First-principles data

GGA-PBEsol run on CuAgAl₂Se₄ [I4̄, #82], +2% (001) biaxial strain finished: harmonic mean of the directional hole effective masses = 0.348 m_e, strain energy = 3.560 meV atom⁻¹, mean in-plane stress σ∥ (positive = tensile) = 1.255 GPa
GGA-PBEsol run on MnCoNi₂ [Pmmm, #47], +1.5% biaxial strain parallel to (010), zero out-of-plane strain finished: N(E) within ~0.4 eV of EF = 1.274 states/eV per atom, highest spin moment of any atom = 2.974 Bohr magnetons, mean in-plane stress σ∥ (positive = tensile) = 5.862 GPa
RPBE run on Pt₂Si₃ [P6₃/mmc, #194], +2.4% (0001) biaxial strain finished: N(E) within ~0.2 eV of EF = 0.325 states/eV per atom, strain energy = 17.17 meV atom⁻¹, mean in-plane stress σ∥ (positive = tensile) = 6.709 GPa
optB88-vdW run on Ta₂Mo₂SeTe₇ [Pm, #6] finished: N(E) within ~0.4 eV of EF = 0.467 states/eV per atom
PET-OMat-S (machine-learned potential) run on NbMoPt6 [P-6m2], -1% uniaxial strain along [0001] finished: strain energy = 1.538 meV atom⁻¹, uniaxial normal stress (compression negative) = -3.145 GPa
r²SCAN run on W₃MoS₈ [P6̄m2, #187] finished: conduction-band effective mass = 0.66 m_e
GGA-PBE run on HfZrO₄ (hafnium zirconate) [Cmmm, #65], uniaxial strain ε = +2% along [001] finished: static dielectric constant = 37.8; vs experiment: Hf0.5Zr0.5O2 (alloy, mixed orthorhombic/tetragonal): static permittivity 36 (298 K, 10 nm ALD film, oxygen-rich (10 s ozone dose), 1 kHz, zero bias, small-signal capacitance)
GGA-PBEsol run on Au₃CdPb [P3m1, #156] (remark: without LO-TO splitting) finished: ω_max(Γ) = 131 cm⁻¹
GGA-PBEsol run on InAl₃O₆ [R3̄, #148], 12% unlike-species pairs, R3 ordering finished: energy measured from that of the R3 ordering with an unlike-pair fraction of 50% = 2.851 meV atom⁻¹, harmonic mean of the directional hole effective masses = 1.809 m_e
r²SCAN run on SrLaFeTiO₆ [F4̄3m, #216], keeping the BaLaFeTiO₆ lattice finished: average distance from each atom to its closest neighbor = 2.131 angstrom, mean Sr-site bond distance (CN = 12) = 2.802 angstrom
LDA run on wurtzite ZnS [P63mc] (remark: without LO-TO splitting) finished: ω_max(Γ) = 348 cm⁻¹; vs experiment: ZnS (F-43m): highest zone-centre phonon 278 cm⁻¹ (at 16 K, by Raman scattering)
LDA run on FeSi (iron monosilicide) [Fm3̄m, #225] (remark: not the ground state; doubtful: it includes the strain energy of another functional's geometry) finished: structural energy difference relative to the P213 form = 872.0 meV atom⁻¹